First-principles data

| Formula | Space group | Case | Theory | Remark | Result | observed |
|---|---|---|---|---|---|---|
| Pr$_2$SnS$_5$ | Pbam | - | r²SCAN | - | crystal density 5.19 g/cm3; energy above the convex hull of competing phases -19 meV atom⁻¹ | density = 5.382 g/cm³ (orthorhombic, from X-ray cell) |
| Ti$_3$Al$_7$ | C2/m | (11$\bar{2}$) surface plane | r²SCAN | - | surface energy per unit area 1.54 J/m2 | - |
| Ag$_{48}$HgS$_{23}$ | Amm2 | (100) surface plane | r²SCAN | - | surface energy per unit area 0.40 J/m2 | - |
| CuHg$_2$GaS$_4$ | I$\bar{4}$ | - | the study of doping limits (r2SCAN, against HSE06's band edges) | - | depth of the n-type pinning level below the bottom of the conduction band -0.09 eV; p-type pinning energy relative to the VBM 0.25 eV | - |
| TiTa$_2$O$_7$ | P$\bar{1}$ | - | HSE06 | - | E$_f$ -3.02 eV per atom | - |
| Rb$_2$PtTeO$_5$ | P2$_1$/m | - | r²SCAN | - | magnetic moment per atom 0.00 Bohr magnetons per atom | - |
| BiNiO3 | P-1 | - | r2SCAN+U | - | magnetic moment per atom 0.00 Bohr magnetons per atom | - |
| Nb6Si2O11 | C2/m | - | r²SCAN | - | volume per atom 12.0 Å^3/atom | - |
| ZrVGe | P4/nmm | - | r²SCAN | - | magnetic moment per atom 0.00 Bohr magnetons per atom | - |
| Pd$_5$PtTe$_4$ | C2 | - | PBEsol | - | magnetic moment per atom 0.00 Bohr magnetons per atom | - |
| Ta$_5$C$_4$N | I4/m | - | r²SCAN | - | E$_f$ -0.78 eV per atom | - |
| Nd$_2$Rh$_2$Al | Fdd2 | - | r²SCAN | - | crystal density 7.99 g/cm3; energy above the convex hull of competing phases 17 meV atom⁻¹; DOS at E$_F$ 0.57 per eV per atom | - |
| KIn$_4$ | I4/mmm | interstitial hydrogen | r²SCAN | - | net cell magnetic moment change ΔM for one added H atom 0.00 μB | - |
| Ba$_3$ZnNb$_{32}$O$_{56}$ | P1 | - | r²SCAN | - | volume per atom 12.5 Å^3/atom | - |
| Mg$_5$InAl$_9$Te$_{20}$ | P1 | (211) surface plane | r2SCAN+rVV10 | - | surface energy per unit area 0.53 J/m2 | - |
| N-wollastonite (YSiO$_2$N) | C2/c | - | an estimate of Ce³⁺'s light (PBEsol ΔSCF and a learned potential's force constants, scaled to measurement) | - | estimated photon energy of 5d → 4f emission from trivalent cerium 3.29 eV | - |
| Y$_3$Ni$_2$RhAs$_3$ | Cmcm | - | r²SCAN | - | shear elastic modulus 51 GPa; tensile modulus 134 GPa | - |
| CsTb$_7$Ni$_4$Cu$_{12}$Si$_{14}$As$_2$ | P4/mmm | - | r²SCAN | - | volume per atom 16.4 Å^3/atom | - |
| Ca$_7$Pt$_3$ | P6$_3$mc | - | r²SCAN | - | shear elastic modulus 12 GPa; tensile modulus 32 GPa | - |
| MnFe | Pmma | - | r²SCAN | - | highest magnetic moment on any atom 3.62 μB; saturation magnetisation μ_0M_s 0.00 T; abs((N_↑ − N_↓)/(N_↑ + N_↓)) at E$_F$ 0.00 % | - |
| Mg$_{38}$GeO$_{40}$ | P1 | - | HSE06 | - | volume per atom 9.4 Å^3/atom | - |
| PbIr$_2$S$_4$ | Fd$\bar{3}$m | (331) surface plane | r²SCAN | may be polar | surface energy per unit area 0.62 J/m2 | - |
| La$_3$Ni$_3$Sb$_4$ | I$\bar{4}$3d | - | r²SCAN | - | shear elastic modulus 31 GPa; tensile modulus 81 GPa | - |
| NiZrTe2 | P3m1 | (0001) surface, sites: 2 | RPA, on RPBE's structures | - | CO adsorption energy E$_{ads}$ calculated within the random-phase approximation (RPA) 0.10 eV | - |
| CaLaMgTaO$_6$ | Pc | (11$\bar{3}$) surface plane | r²SCAN | - | surface energy per unit area 1.41 J/m2 | - |
| SrTh(BO3)2 | Pmc21 | - | HSE06 | - | high-frequency dielectric constant 3.24; frequency of the lowest-lying optic mode at the zone centre 61 cm^-1; highest phonon frequency at Γ with the non-analytical term correction 1443 cm^-1 | - |
| Y$_2$Mg$_7$ | R3m | (10$\bar{1}$0) surface plane | r²SCAN | - | surface energy per unit area 0.82 J/m2 | - |
| MnRh$_4$Ga$_3$ | Fd$\bar{3}$m | - | r²SCAN | - | E$_f$ -0.74 eV per atom | - |
| ZrTa$_2$SnC$_2$ | P$\bar{6}$m2 | - | r²SCAN | - | E$_f$ -0.67 eV per atom | - |
| YScMg$_{14}$ | Cm | pH: 7 | a Pourbaix diagram (r2SCAN, with tabulated energies of ions and oxides) | - | ΔG$_{pbx}$ (pH 7, 0 V) 4.44 eV per atom; atomic fraction lost to dissolution or gas evolution at pH 7 and 0 V (excluding O and H) 94 %; V(O-containing solid products)/V(parent) at pH 7, E = 0 V 0.1 | - |
| Ba$_6$PdGe$_{14}$Si$_9$O$_{54}$ | P3 | - | r²SCAN | - | E$_f$ -2.41 eV per atom | - |
| KVO$_2$ | R$\bar{3}$m | - | r²SCAN | - | bulk modulus 116 GPa | - |